{"formula": "TaLi3O4", "sg": "I-43m", "measured": "TaLi3O4 (C2/c): volume = 9.39 Å³/atom (diffraction)", "xc": "r²SCAN+rVV10", "volume [Å³ per atom]": 9.2}
{"formula": "Mg4CsSbAs2", "sg": "P4/mmm", "xc": "DFT (LDA)", "remark": "doubtful", "CBM effective mass [mₑ]": 0.18}
{"formula": "Mo5MgS8", "sg": "F-43m", "case": "in the MgMo5Se8 lattice", "xc": "DFT-PBEsol", "compression modulus [GPa]": 59}
{"formula": "Pt4S3Se3Te2", "sg": "Cm", "case": "shear strain of +5.4% between the [100] and [010] directions", "xc": "rev-vdW-DF2", "calculated E_g [eV]": 0.00}
{"formula": "TaCs2Br6", "sg": "P-3m1", "xc": "MACE-MPA-0 (machine-learned potential)", "ΔH_f [eV/atom]": -1.51}
{"formula": "NiCu6Al7", "sg": "P2/m", "xc": "DFT-r2SCAN", "a [Å]": 6.631, "lattice parameter b [Å]": 2.873, "c lattice constant [Å]": 9.455, "ρ [g/cm^3]": 5.869, "average distance from each atom to its closest neighbor [Å]": 2.524, "conventional unit cell angle β [degrees]": 98.99}
{"formula": "InGaZnO4", "sg": "R3m", "xc": "DFT-PBEsol", "ΔH_f [eV/atom]": -1.73}
{"formula": "BiCaAsO6", "sg": "P312", "xc": "DFT-HSE06", "ρ [g/cm^3]": 5.905, "average distance from each atom to its closest neighbor [Å]": 1.935, "a [Å]": 5.190, "c lattice constant [Å]": 5.064, "mean Bi-site bond distance (CN = 6) [Å]": 2.082}
{"formula": "Bi2In6Ti15As", "sg": "Fmmm", "xc": "DFT-r2SCAN", "electronic DOS in a window of about ±0.4 eV centered on the Fermi energy [states/eV per atom]": 0.823}
{"formula": "C11b NbSi2", "measured": "NbSi2 (P6222): volume = 14.60 Å³/atom (diffraction)", "xc": "r²SCAN+rVV10", "volume [Å³ per atom]": 14.6}
{"formula": "SnSeTe", "sg": "I212121", "xc": "DFT-HSE06", "calculated E_g [eV]": 1.89}
{"formula": "Al6Rh2CuCo2Ru", "sg": "Pmm2", "xc": "DFT-HSE06", "calculated E_g [eV]": 0.00}
{"formula": "LaAl2Si2", "sg": "P4/mmm", "xc": "DFT-r2SCAN", "ΔH_f [eV/atom]": -0.42}
{"formula": "C4H4N6S5", "sg": "P21/c", "xc": "r²SCAN+D3(BJ)", "ΔH_f [eV/atom]": 0.12}
{"formula": "GaIn3Te2Se2", "sg": "R3m", "xc": "r²SCAN+D3(BJ)", "remark": "doubtful: the gap is so narrow that the bands may be inverted", "CBM effective mass [mₑ]": 0.13}
{"formula": "CH4N2Se", "sg": "P-421m", "case": "under biaxial strain of +1% in the (001) plane", "xc": "rVV10", "remark": "doubtful", "harmonic mean of the directional hole effective masses [mₑ]": 2.126}
{"formula": "Ga5N3Se3", "sg": "Pmm2", "xc": "BEEF-vdW", "electronic DOS in a window of about ±0.4 eV centered on the Fermi energy [states/eV per atom]": 0.074}
{"formula": "Au5AgP", "sg": "P4/mmm", "case": "in the MgAu5P lattice", "xc": "PET-OMat-S (machine-learned potential)", "elastic tensor component C44 [GPa]": 14.81, "Poisson's ratio from the Hill-averaged bulk and shear moduli": 0.434, "v_L (polycrystal) [km/s]": 3.000, "polycrystalline transverse sound velocity [km/s]": 1.026, "θ_D from elastic constants [K]": 132.0}
{"formula": "Sn4NiAuPd2", "sg": "P-3m1", "xc": "MACE-MPA-0 (machine-learned potential)", "remark": "without LO-TO splitting", "highest phonon wavenumber at q = 0 (without LO–TO splitting) [cm⁻¹]": 203}
{"formula": "BaLi2SiO4", "sg": "I-42m", "case": "under biaxial strain of -2% in the (100) plane", "measured": "unstrained BaLi2SiO4 (P63cm): volume = 12.55 Å³/atom (298 K, diffraction)", "xc": "DFT-PBEsol", "volume [Å³ per atom]": 11.9}
{"formula": "RhMo2Nb3", "sg": "Cmmm", "xc": "DFT-r2SCAN", "volume [Å³ per atom]": 16.5}
{"formula": "ZnCd2MgTe4", "sg": "P-42m", "xc": "DFT-r2SCAN", "θ_D from elastic constants [K]": 184.3}
{"formula": "TiZr4InN4", "sg": "Cm", "xc": "PET-OMAD-S (machine-learned potential)", "G_VRH [GPa]": 71.05, "Hill-averaged Young's modulus [GPa]": 187.4, "Poisson's ratio from the Hill-averaged bulk and shear moduli": 0.319, "v_L (polycrystal) [km/s]": 6.203, "polycrystalline transverse sound velocity [km/s]": 3.197, "θ_D from elastic constants [K]": 442.8}
{"formula": "Al3Au4La", "sg": "P4/mmm", "xc": "WC", "electronic DOS in a window of about ±0.2 eV centered on the Fermi energy [states/eV per atom]": 0.537}